Zr6ScGa2O3 [C2/m] by BEEF-vdW → cell volume per atom 17.0 A^3/atom
Ag3CoAl4 [P4/mmm] by r2SCAN meta-GGA → net spin moment 0.11 μB per atom
CsAg2I3 [Immm] by MS1 → cell volume per atom 40.0 A^3/atom [experiment: CsAg2I3 (Pnma): volume 39.52 Å³/atom (diffraction)]
geikielite (MgTiO3) by B1WC → computed Eg 5.19 eV [experiment: band gap 3.7 eV (geikielite)]